Simulation summary

Rb2AgVO4 (#70); PBE; ρ_calc: 3.76 g cm⁻³; energy relative to the most stable decomposition products: 110 meV/atom; cohesion energy: 4.50 eV per atom
Sc2Fe17 (#166); r2SCAN; atomic volume: 13 Å^3/atom
ScNi2Ga (#194); PBE; rigidity modulus: 43.8 GPa; Young's modulus of elasticity: 117 GPa
GaTeCl (#156); HSE06; calculated direct gap E_g^dir: 2.77 eV
Mn3TeO6 (#148); r2SCAN+U+rVV10; atomic volume: 12 Å^3/atom [experimental value: volume 12.11 Å³/atom (293 K, diffraction)]
OsAl2 (P6422); PBE; ρ_calc: 9.56 g cm⁻³; cohesion energy: 5.62 eV per atom
MoO2(OH) (#36); rev-vdW-DF2; ρ_calc: 4.57 g cm⁻³; energy relative to the most stable decomposition products: 128 meV/atom
ErZnF5 (#15); HSE06 (remark: 4f levels left out); calculated bandgap: 7.0 eV